- K2EuGeSe5 in P2_1/c: B3LYP volume 32.1 Å³/atom; vs experiment: volume = 29.22 Å³/atom (167 K, diffraction)
- 2H-SnS2 in P-3m1, on the r2SCAN+rVV10 structure: AFQMC (remark: in a supercell of 9 atoms, carried to the infinite crystal by the RPA) volume 22.7 Å³/atom
- RbBO2 (rubidium metaborate) in R-3c: r²SCAN volume 16.1 Å³/atom; vs experiment: volume = 16.12 Å³/atom (293 K, diffraction)
- Al in Fm-3m: MS2 longitudinal speed of sound 6.61 km/s, transverse speed of sound 3.23 km/s, Debye temperature 428 K; vs experiment: longitudinal speed of sound = 6.42 km/s (approximate), transverse speed of sound = 3080 m/s (mean value), Debye temperature = 394 K (fcc, mean value)
- MoBr3 in Pmmn: vdW-DF2 formation energy -0.64 eV/atom; vs experiment: MoBr3 (phase not stated): formation enthalpy = -284 kJ/mol (298 K)
- γ-cuprous iodide in F-43m: revPBE highest phonon at Γ with LO-TO splitting 128 cm⁻¹, LO phonon at Γ 128 cm⁻¹; vs experiment: zone-centre LO phonon = 18.7 meV (zincblende, 4 K)
- Ti2GeC MAX phase in P63/mmc: PBE0 elastic constant C33 328 GPa, elastic constant C44 136 GPa, elastic constant C66 114 GPa
- PtHg2 in P4/mmm: revTPSS formation energy -0.08 eV/atom; vs experiment: formation enthalpy = -5.5 kcal/mol